DFT results

Compound & Space group & Case & Theory & Formation energy [eV atom⁻¹] & lab value \\
\hline
YBiThO6 (yttrium bismuth thorium oxide) & P1 & - & DFT (r2SCAN) & -2.7 & - \\
anti-Ruddlesden-Popper Ca4Sb2O & I4/mmm & - & DFT-PBE & -1.6 & - \\
Hf4Os5Si (hafnium osmium silicide) & P4/mmm & - & DFT (r2SCAN) & -0.6 & - \\
Mn2SbF7 & Cm & - & r2SCAN+rVV10 & -2.7 & - \\
Sr3I6Br2 & C2/m & - & hybrid DFT (HSE06) & -1.7 & - \\
RbLi2TaO4 (rubidium lithium tantalum oxide) & Ama2 & - & DFT (r2SCAN) & -2.6 & - \\
Ag5NiCl12 & P-1 & - & r2SCAN+U & -0.6 & - \\
shandite Co3Sn2S2 & - & - & DFT-PBE & -0.3 & - \\
Lu2Ni6Zn11 intermetallic & R32 & - & DFT (r2SCAN) & -0.3 & - \\
GdRuO3 & Pnma & - & DFT (r2SCAN) & -2.4 & - \\
Fe2Se3S & P2_1 & - & DFT (r2SCAN) & -0.3 & - \\
Na2Ir3CdGe4 (sodium iridium cadmium germanide) & C222 & - & DFT (r2SCAN) & -0.3 & - \\
TlIrF8 (thallium iridium fluoride) & P-1 & - & DFT (r2SCAN) & -1.7 & - \\
Ba2TiReO6 (barium titanium rhenium oxide) & Fm-3m & - & DFT (r2SCAN) & -2.9 & - \\
NaBiF6 (sodium bismuth fluoride) & R-3 & - & r2SCAN+rVV10 & -2.4 & - \\
ThPtGe & I41md & no spin & DFT (r2SCAN) & -1.2 & - \\
Hg2TeI & Cmcm & - & r2SCAN+D3 & -0.2 & - \\
Rb5Cd2Tl11 & Amm2 & - & r2SCAN+rVV10 & -0.1 & - \\
Ac7CoN2 (actinium cobalt nitride) & P-3m1 & - & DFT (r2SCAN) & -0.5 & - \\
PdTa2S6 (palladium tantalum sulfide) & C2/m & - & DFT-PBEsol & -0.9 & - \\
CaNi2Si5 (calcium nickel silicide) & P4mm & - & DFT (r2SCAN) & -0.4 & - \\
Cs2YScO4 (cesium yttrium scandium oxide) & Cmc2_1 & - & DFT-PBE & -2.6 & - \\
NiICl & R3m & - & r2SCAN+rVV10 & -0.7 & - \\
Na2Cu8Se5 & C2 & - & hybrid DFT (HSE06) & -0.4 & - \\
Pb2FeTaO6 (lead iron tantalum oxide) & C2 & - & r2SCAN+U & -1.9 & - \\
Li8Sb2O8(O2) & P-1 & - & DFT (r2SCAN) & -1.9 & - \\
ScFeCo4 intermetallic & F-43m & - & DFT (r2SCAN) & -0.1 & - \\
CuSbSe2 & P-3m1 & - & r2SCAN+rVV10 & -0.1 & CuSbSe2 (Pnma): formation enthalpy -98.4 kJ/mol (at 298 K, by electromotive force measurements) \\
FrFeF6 & R-3 & - & r2SCAN+U & -2.3 & - \\
Hf2NbTe2 & I4/mmm & - & r2SCAN+D4 & -0.7 & - \\
KOsO3 (potassium osmium oxide) & R-3 & - & r2SCAN+rVV10 & -1.4 & - \\
NaTaS3 (sodium tantalum sulfide) & C2/m & - & DFT (r2SCAN) & -1.2 & - \\